DFT results

1. ordered Sn₀.₁Si₀.₃Ge₀.₆ (Cm), at p = 2 GPa: HSE06 (remark: without LO-TO splitting) highest zone-center phonon frequency 418 cm-1
2. Br₆Ra₂Sr (P6̄2m): PBEsol (remark: without LO-TO splitting) highest zone-center phonon frequency 141 cm-1
3. ordered BaS₀.₅Te₀.₅ (P4/mmm): r2SCAN (remark: without LO-TO splitting) highest zone-center phonon frequency 134 cm-1
4. F₃IZn₂ (Cm): rVV10 (remark: without LO-TO splitting) highest zone-center phonon frequency 452 cm-1
5. Ag₂La₂O₅ (C2/m), at p = 4 GPa: PBEsol (remark: without LO-TO splitting) highest zone-center phonon frequency 571 cm-1
6. ordered In₀.₅Ga₀.₅N (P3m1), -3% strain along [0001], no Poisson relaxation: r2SCAN (remark: without LO-TO splitting) highest zone-center phonon frequency 691 cm-1
7. AgAl₇ (P4/mmm): PBEsol (remark: without LO-TO splitting) highest zone-center phonon frequency 310 cm-1
8. rubidium hexachlorozirconate (Rb₂ZrCl₆) (R3̄): r²SCAN+D3(BJ) (remark: without LO-TO splitting) highest zone-center phonon frequency 334 cm-1
9. Ba₂BiNbO₆ (R3̄): r2SCAN (remark: without LO-TO splitting) highest zone-center phonon frequency 752 cm-1
10. smithsonite (ZnCO3) (R-3c), at 6 GPa: PBEsol (remark: without LO-TO splitting) highest zone-center phonon frequency 1429 cm-1; vs observed: ZnCO3 (R-3c) at ambient pressure: highest zone-centre phonon 1408 cm⁻¹ (powder, Raman)
11. HfIr₂Zn (P4/mmm): LDA (remark: without LO-TO splitting) highest zone-center phonon frequency 225 cm-1
12. PbSn₄Te₅ (R3̄m): PBEsol (remark: without LO-TO splitting) highest zone-center phonon frequency 134 cm-1
13. CSn₇ (Pmm2), +1.5% strain along [001], no Poisson relaxation: SevenNet-l3i5 (machine-learned potential) (remark: without LO-TO splitting) highest zone-center phonon frequency 398 cm-1
14. HPRbSc (P6₃mc): r2SCAN (remark: without LO-TO splitting) highest zone-center phonon frequency 1387 cm-1
15. β-bismuth tetratitanate, biaxially strained by -1% in the (001) plane: HSE06 (remark: without LO-TO splitting) highest zone-center phonon frequency 921 cm-1
16. Na2ScO6Cl (R-3): r2SCAN (remark: doubtful: two programs disagree under PBEsol; without LO-TO splitting) highest zone-center phonon frequency 783 cm-1